According to PBEsol, Al4Fe2Mn (R-3m) (at p = 5 GPa) (remark: doubtful) has a DOS within ~0.4 eV of E_F of 0.436 states/eV per atom and a maximum spin magnetic moment on a single atom of 2.743 μB. At the SevenNet-l3i5 (machine-learned potential) level, CuEr2O4 (I4/mmm) shows a V/N of 12.3 A^3/atom. At the MGGAC level, GaRhCr3V3 (R3) (remark: doubtful: a missing or small moment may come from starting with too little spin, or none) shows a DOS within ~0.2 eV of E_F of 1.366 states/eV per atom. At the LDA level, LiBeP (P63/mmc) shows an electron band mass of 0.25 m_0. At the OFR2 level, CuGaN2Se6 (P-31c) (remark: doubtful: it includes the strain energy of another functional's geometry) shows a formation energy per atom of 0.24 eV per atom. At the SevenNet-l3i5 (machine-learned potential) level, Pt7Mo (P-6m2) shows a G_H of 69.68 GPa, a Young's modulus (Voigt–Reuss–Hill average) of 191.8 GPa, a second-order elastic constant C11 of 362.5 GPa, a second-order elastic constant C12 of 223.7 GPa, a second-order elastic constant C13 of 198.0 GPa and a second-order elastic constant C33 of 369.0 GPa. According to r²SCAN, InAu2RhLa4 (R-3m) has a density ρ of 9.086 g cm⁻³, a mean distance to the closest neighbouring atom of 3.083 Å, a length of lattice vector a of 5.360 Å, a c-axis length of 25.73 Å and an average distance from the Au site to its 14 nearest neighbors of 3.507 Å. According to MACE-MPA-0 (machine-learned potential), PtCo4Ir3 (P4mm) has a frequency of the lowest Γ-point optical mode (negative values denote imaginary frequencies) of 57.65 cm⁻¹. At the HSE06 level, antifluorite Be2Si shows a calculated band-gap energy of 0.00 eV. At the PET-OMat-S (machine-learned potential) level, La3InN2 (P63/mmc) shows a G_H of 27.87 GPa, a Young's modulus (Voigt–Reuss–Hill average) of 73.27 GPa, a second-order elastic constant C11 of 113.5 GPa, a second-order elastic constant C12 of 46.25 GPa, a second-order elastic constant C13 of 39.43 GPa and a second-order elastic constant C33 of 114.9 GPa. According to PBEsol, ordered AgIn0.5Ga0.5O2 (P-3m1) has an optical transition energy (median) of 4.942 eV. According to PBEsol, TaCo (P4/mmm) (remark: not the ground state) has a magnetic moment per atom of 0.83 μ_B/atom. According to HISS, C14 Cr2Ti (biaxially strained by -3% in the (0001) plane) has a calculated band-gap energy of 0.00 eV. At the r²SCAN level, Ti2ZnN (P63/mmc) shows a length of lattice vector a of 3.009 Å, a c-axis length of 13.32 Å, a density ρ of 5.569 g cm⁻³, a mean distance to the closest neighbouring atom of 2.255 Å, a minimum first-shell distance around N of 2.072 Å and a longest N bond length in the first coordination shell of 2.072 Å. According to r²SCAN, Sr4Sn3Si (Pmm2) (-1.5% uniaxial strain along [001]) has a length of lattice vector a of 4.443 Å, a length of lattice vector b of 5.049 Å, a c-axis length of 11.72 Å, a density ρ of 4.640 g cm⁻³, a mean distance to the closest neighbouring atom of 3.109 Å and a minimum first-shell distance around Si of 2.779 Å. According to vdW-DF-C09, PbV3C (Cmcm) (with the lattice vectors of V3GeC) has a calculated band-gap energy of 0.00 eV. At the r²SCAN+rVV10 level, HfSTe (Aem2) shows a formation energy per atom of -1.40 eV per atom. At the MEAM (force field) level, Al4NiTi (I212121) shows a max. Γ phonon freq. (computed cell) of 432.0 cm⁻¹ and a total energy with respect to the F222-ordered phase of -59.95 meV/atom. At the rVV10 level, ordered AlTeCl0.5Br0.5 (Cm) (remark: without LO-TO splitting) shows a highest phonon wavenumber at q = 0 (without LO–TO splitting) of 490 cm⁻¹. At the HSE06 level, ordered Hf0.5Zr0.5Ni2 (F-43m) shows a calculated band-gap energy of 0.00 eV. According to OFR2, Bi2O2Se (I4/mmm) has a directional harmonic mean hole mass ⟨1/m_h*⟩⁻¹ of 0.518 m_0. In experiments on it, the hole mass is 2.41 m_e (single crystal, longitudinal, ARPES). At the SOGGA level, LaIn2BiSe4 (P2/m) (+2.4% biaxial strain in the (010) plane) shows a V/N of 29.4 A^3/atom. At the HISS level, TaLu2N3O (Immm) (remark: without LO-TO splitting) shows a highest phonon wavenumber at q = 0 (without LO–TO splitting) of 828 cm⁻¹. According to r²SCAN, Zr5TiGa2C2 (Amm2) has a length of lattice vector a of 8.810 Å, a length of lattice vector b of 3.382 Å, a c-axis length of 11.58 Å, a density ρ of 6.424 g cm⁻³ and a mean distance to the closest neighbouring atom of 2.367 Å.